Within BLYP, SnGe7Si4 (P3m1, trigonal) is found to have an atomic volume of 25.2 Å3/atom. NiAs-type CrTe (P63/mmc, hexagonal) (uniaxial [11-20] strain of +2%) was studied in r²SCAN, where its a equals 4.114 Å, its unit-cell parameter c equals 6.414 Å, its crystal density equals 6.249 g/cm³, its avg. NN distance r_NN equals 2.855 Å, its shortest center-to-vertex distance in the Te coordination polyhedron equals 2.855 Å and its maximum distance from Te to its first-shell neighbors equals 2.894 Å. In experiments on unstrained CrTe (P63/mmc), a = 3.981 Å. Within GGA-PBE, ordered Mg0.25Cd0.25Zn0.5O (P3m1, trigonal) (-0.5% (0001) biaxial strain) is found to have an a of 3.337 Å, a unit-cell parameter c of 11.06 Å, a crystal density of 5.161 g/cm³, an avg. NN distance r_NN of 2.012 Å, a shortest center-to-vertex distance in the Mg coordination polyhedron of 1.989 Å and a maximum distance from Mg to its first-shell neighbors of 2.012 Å. Within TPSS, AlBN2 (P-6m2) (remark: doubtful: it includes the strain energy of another functional's geometry) is found to have a formation energy per atom of -0.45 eV per atom. ordered CoGe0.125Si0.875 (R3, rhombohedral) was studied in GFN1-xTB (tight binding), where its atomic volume equals 11.6 Å3/atom. Cs2NaAgF6 (Fm-3m, cubic) was studied in GGA-PBEsol, where its min. optical phonon freq. at Γ (imag. as negative) equals -80.46 1/cm. Within r²SCAN, TaNbS5 (P21/m, monoclinic) is found to have a formation energy per atom of -0.86 eV per atom. InGa2Sb2As (P3m1, trigonal) was studied in GGA-PBEsol, where its atomic volume equals 28.6 Å3/atom. skutterudite CeRu4P12 was studied in r²SCAN, where its calculated bandgap energy equals 0.36 eV. Experiment gives CeRu4P12 (Im-3) an optical gap of 0.2 eV (filled skutterudite, optical). Within GGA-PBEsol, Pt2NCl (P-4m2, tetragonal) is found to have a crystal density of 12.19 g/cm³, an avg. NN distance r_NN of 2.120 Å, an a of 3.030 Å and a ⟨d⟩ from the Cl site to its 4 NNs of 2.471 Å. Ag3Cu2CoSn2 (R3m) was studied in GGA-PBEsol, where its crystal density equals 9.721 g/cm³, its avg. NN distance r_NN equals 2.688 Å, its a equals 4.466 Å, its unit-cell parameter c equals 22.16 Å and its ⟨d⟩ from the Co site to its 8 NNs equals 2.720 Å. Within PET-MAD-S 1.6 (machine-learned potential), RhCuAl2 (P4mm) (+1% biaxial strain in the (001) plane) is found to have an atomic volume of 13.8 Å3/atom. Within GGA-PBE, TaWC2 (R-3m, rhombohedral) (uniaxial [0001] strain of +1.2%) is found to have an electronic density of states near the Fermi level (within about 0.2 eV) of 0.381 states/eV per atom, an avg. Fermi velocity v_F of 7.471 10⁵ m/s, an E(ε) − E(0) of 2.036 meV/atom and a stress along the uniaxial loading direction (positive for tension) of 5.057 GPa. Within DFT-LDA, BaPd2P2 (P4/mmm, tetragonal) (at p = 1 GPa) is found to have an atomic volume of 19.1 Å3/atom. Within GGA-PBEsol, EuCo2P2 (I4/mmm) is found to have a magnetization M of 1.58 μB/atom. Within GGA-PBEsol, ordered Mg0.25Cd0.25Zn0.5Se (Pm, monoclinic) is found to have a ⟨d⟩ from the Se site to its 4 NNs of 2.525 Å. rock-salt InN (Fm-3m, cubic) was studied in GGA-PBEsol (remark: without LO-TO splitting), where its highest-frequency Γ mode without LO–TO splitting equals 277 1/cm. Experimentally, InN (F-43m) has a highest zone-centre phonon of 457 cm⁻¹ (film, Raman scattering). Within r²SCAN, SnGeSi (Imm2, orthorhombic) (+1.6% (100) biaxial strain) is found to have an atomic volume of 26.0 Å3/atom. A nanosheet of HfSTe (both in-plane lattice constants changed by +1%) was studied in GGA-PBE, where its IP equals 4.64 eV. hexagonal La2O2S (+2.4% (11-20) biaxial strain) was studied in GW (G0W0@PBE), where its calculated minimum direct band gap equals 5.039 eV. Within MS2, TaPtS2Se2 (P-3m1) is found to have a calculated bandgap energy of 0.00 eV. Ru2CoNiSi8 (Cm) (-1% uniaxial strain along [010]) was studied in PET-OMat-S (machine-learned potential), where its atomic volume equals 13.8 Å3/atom. W2TiGeSi5 (I4mm) (+1% biaxial strain in the (001) plane) was studied in PET-MAD-S 1.6 (machine-learned potential), where its atomic volume equals 14.0 Å3/atom. Within GGA-PBE, Ir3VO6 (R3, rhombohedral) is found to have a largest local spin magnetic moment μ_spin of 1.869 μB. Ti2PdZn (P4/mmm, tetragonal) was studied in GGA-PBEsol, where its electronic density of states near the Fermi level (within about 0.4 eV) equals 1.088 states/eV per atom. wurtzite AlP (P63mc, hexagonal) was studied in RPBE+D3, where its K_0 equals 86 GPa. As measured, AlP (F-43m) has a bulk modulus of 95 GPa. Within optB86b-vdW, Sn2CoZnS4 (P4/mmm, tetragonal) (in the Pb2CoZnS4 lattice) (remark: doubtful) is found to have a magnetization M of 0.21 μB/atom. Within GFN1-xTB (tight binding), In5NP3As (Imm2) is found to have an atomic volume of 24.7 Å3/atom. A sheet of HfS2 (+1.5% uniaxial strain in its plane, at right angles to a shortest lattice vector) was studied in HSE, where its IP equals 6.89 eV. GeO2 (P41212, tetragonal) (at p = 6 GPa) was studied in GGA-PBEsol, where its atomic volume equals 11.0 Å3/atom. In experiments on GeO2 (P42/mnm) at ambient pressure, the volume is 9.21 Å³/atom (diffraction). TaNb2P3 (Cm, monoclinic) was studied in MS2 (remark: doubtful: it includes the strain energy of another functional's geometry), where its formation energy per atom equals -0.99 eV per atom. Within PET-OMat-S (machine-learned potential), YScInN3 (Cm) is found to have a Hill shear modulus of 100.9 GPa, an isotropic Young's modulus in the Voigt–Reuss–Hill (VRH) scheme of 250.1 GPa, a Poisson's ratio ν_H in the Hill approximation of 0.239, an isotropic aggregate V_P of 6.936 km/s, a transverse wave speed c_T in a polycrystalline solid of 4.061 km/s and a Debye temperature derived from elastic moduli of 568.0 K.